LDA run on SnZrS4 (space group #10) finished: theoretical band gap = 0.00 eV
HSE06 run on Ga3As2Bi (space group #119) finished: theoretical band gap = 0.00 eV
PBE+D3 run on BiSbSe2Te, sheet, two layers, turned 180°, Se over Sb finished: theoretical band gap = 0.62 eV
PBEsol run on ordered Si0.5Ge0.5C3 (space group #115), (1,1) superlattice finished: theoretical band gap = 1.22 eV
AM05 run on ordered HfNI0.5Br0.5, 2D form, two monolayers in the same orientation, iodine above hafnium finished: theoretical band gap = 0.44 eV
r2SCAN+D3(BJ) run on TaMoS4 (space group Cm) finished: theoretical band gap = 0.00 eV
r2SCAN run on ordered HgSe0.5Te0.5 (space group #156) finished: theoretical band gap = 0.00 eV
PBE run on Sn4Cu2AuPd (space group #10), (1,1) superlattice finished: theoretical band gap = 0.00 eV
HSE06@PBE run on potassium metatantalate (space group #38) finished: theoretical band gap = 3.93 eV; vs observed: KTaO3 (perovskite, Pm-3m): band gap 3.5 eV
LDA (VWN) run on ordered In0.5Ga0.5S, 2D form finished: theoretical band gap = 1.83 eV
vdW-DF-cx run on MnP-type nickel monogermanide finished: theoretical band gap = 0.00 eV
PBE0 run on ordered InP0.5Sb0.5 (space group #115) finished: theoretical band gap = 0.94 eV
LDA run on palladous bromide (space group #15) finished: theoretical band gap = 0.41 eV
HSE06 run on ThGeTe (space group #139) finished: theoretical band gap = 0.00 eV
r2SCAN run on ordered In0.5Al0.5P0.5Sb0.5 (space group #156) finished: theoretical band gap = 0.00 eV
HSEsol run on Bi2SeTe2, sheet, two layers, turned 180°, Te over Se finished: theoretical band gap = 0.92 eV
PBE+D3 run on Ga2AsP (space group P2/m), 1 + 1 superlattice finished: theoretical band gap = 0.40 eV; vs observed: Ga2AsP (alloy, F-43m): band gap 2.0 eV (300 K)
HSE06@PBE run on tungsten(IV) telluride, 2D form, two monolayers stacked with a 180° twist, tellurium above tungsten finished: theoretical band gap = 1.34 eV
GW (G0W0@PBE) run on ordered Sn0.25Ge0.25Si0.5O2 (space group #6), (1,1) superlattice finished: theoretical band gap = 4.53 eV
HSE06@PBE run on rhombohedral sodium metaniobate (space group #161) finished: theoretical band gap = 4.69 eV; vs observed: NaNbO3 (Pbcm): optical gap 3.5 eV (at an unstated temperature, by electron energy-loss spectroscopy, on a polycrystal)
HSE06 run on gallium monoselenide, 2D form finished: theoretical band gap = 3.01 eV
HSE06 run on In6PNAs4 (space group #25), (1,1) superlattice (remark: doubtful: the step to a band edge, which was taken from another method's bands, may not hold here) finished: theoretical band gap = 0.00 eV
LDA run on Ga2AgLiO4 (space group #156), (1,1) superlattice finished: theoretical band gap = 0.00 eV
LDA run on WTaSi2C4 (space group #17), (2,2) superlattice finished: theoretical band gap = 0.00 eV